First-principles data

With vdW-DF2, we obtain for a (100)-oriented surface of nickel oxide (Ni$_{5}$O$_{8}$) (C2/m) (film thickness 13.5 Å) (remark: not the ground state) a largest spin moment on one atom of 1.405 μB. With PBEsol+D3, we obtain for lithium strontium copper fluoride (LiSrCuF$_{6}$) (P312) a largest spin moment on one atom of 1.036 μB. With rVV10, we obtain for Bi$_{4}$CN$_{35}$ (P1) a largest spin moment on one atom of 0.219 μB. Calculations on a neutral N vacancy (site 2 of 3) in Mg3MoN4 (C2/m) (48-atom cell) with HSE06 hybrid DFT (remark: doubtful: differences from other cells or methods may come from unequal k-meshes, smearings or other settings) yield a largest spin moment on one atom of 0.529 μB. Calculations on a (100)-oriented Cs$_{2}$ReFBr$_{5}$ surface (I4mm) (film thickness 11.2 Å) with HSE06 hybrid DFT (remark: not the ground state) yield a largest spin moment on one atom of 1.658 μB. Calculations on the Fe-Rh-Co-Ga compound FeRhCoGa (F$\bar{4}$3m) with DFT (PBEsol) yield a largest spin moment on one atom of 3.002 μB. Calculations on vanadium cadmium bromide (V$_{2}$CdBr$_{6}$) (C2/m) with r²SCAN+D3(BJ) yield a largest spin moment on one atom of 2.671 μB. With r2SCAN meta-GGA, we obtain for a $\mathrm{Mo_{Nb}}$ center in RbB$_{2}$NbO$_{6}$ (Pmn2$_{1}$) (substituted fraction x = 1/4) (remark: doubtful: two programs disagree under PBEsol) a largest spin moment on one atom of 0.849 μB. With r²SCAN+rVV10, we obtain for rubidium manganese mercury chloride (Rb$_{2}$MnHgCl$_{6}$) (R$\bar{3}$) (remark: not the ground state) a largest spin moment on one atom of 4.500 μB. Calculations on a slab model of the (101) surface of barium cobalt nitride (BaCo$_{2}$N$_{2}$) (thickness: approx. 8 Å, indexing: ordered cell, substitution: Cu for outermost Co) with HSE06 hybrid DFT yield a largest spin moment on one atom of 1.603 μB. Calculations on a (100)-oriented surface of cesium gold manganese bromide (Cs$_{2}$AuMnBr$_{6}$) (I4/mmm) (film thickness 15.4 Å) with HSE06 hybrid DFT yield a largest spin moment on one atom of 4.110 μB. Calculations on alpha-Sr$_{2}$CrO$_{4}$ (I4/mmm) with HSE06 hybrid DFT yield a largest spin moment on one atom of 1.758 μB. Calculations on scandium manganese oxide (ScMnO$_{3}$) (P2$_{1}$/c) with DFT (PBEsol) (remark: not the ground state) yield a largest spin moment on one atom of 3.319 μB. As measured, ScMnO3 (hexagonal YMnO3 type, P63cm) has an ordered moment of 4 μB (for Mn, approximate, neutron diffraction). Calculations on rubidium magnesium manganese fluoride (Rb$_{2}$MgMnF$_{6}$) (Fm$\bar{3}$m) with PBEsol+U yield a largest spin moment on one atom of 4.691 μB. With HISS, we obtain for scandium chromium iridium boride (Sc$_{2}$CrIr$_{5}$B$_{2}$) (P4/mbm) a largest spin moment on one atom of 3.039 μB. Calculations on Rb$_{2}$FeSe$_{2}$O$_{6}$ (R$\bar{3}$m) with DFT (PBEsol) yield a largest spin moment on one atom of 3.493 μB. With DFT (PBEsol), we obtain for a freestanding sheet of palladium cobalt tantalum selenide (PdCo$_{2}$Ta$_{4}$Se$_{12}$) (remark: doubtful: the moment doesn't fit the electron count, so bands are partly filled on this k-mesh) a largest spin moment on one atom of 0.042 μB. Calculations on monoclinic FeAsO$_{4}$ with r²SCAN+rVV10 (remark: not the ground state) yield a largest spin moment on one atom of 3.973 μB. Experimentally, FeAsO4 (P21/c) has an ordered moment of 4.01 μB (for Fe, 4.2 K, time-of-flight neutron powder diffraction). Calculations on a neutral $\mathrm{F_{i}}$ center in 2H-AgNiO$_{2}$ (P6$_{3}$/mmc) (32-atom host supercell) with HISS (remark: doubtful: the cells may differ in a second way, such as a distortion that only some of them made, so their differences needn't come from the stated change) yield a largest spin moment on one atom of 1.724 μB. Calculations on a (101)-oriented surface of copper cobalt bromide (Cu$_{2}$CoBr$_{4}$) (I$\bar{4}$2m) (film thickness 9.9 Å) with r²SCAN+rVV10 yield a largest spin moment on one atom of 2.466 μB. Calculations on cesium ruthenium oxide (Cs$_{4}$RuO$_{4}$) (I4/m) with HSEsol (remark: not the ground state) yield a largest spin moment on one atom of 1.166 μB. With DFT (PBEsol), we obtain for a slab model of the (010) surface of Fe$_{2}$P$_{2}$O$_{7}$ (slab thickness of about 12 Å) a largest spin moment on one atom of 3.473 μB. Calculations on a (10$\bar{1}$0)-oriented surface of Co-Au-Cu-Sn compound CoAuCu$_{4}$Sn$_{6}$ (P$\bar{3}$m1) (film thickness 3.5 Å) with r2SCAN meta-GGA (remark: doubtful) yield a largest spin moment on one atom of 1.620 μB. With HSE06 hybrid DFT, we obtain for a (110)-oriented surface of radium lanthanum osmium oxide (Ra$_{2}$LaOsO$_{6}$) (Fm$\bar{3}$m) (film thickness 12.2 Å) (remark: not the ground state) a largest spin moment on one atom of 1.669 μB.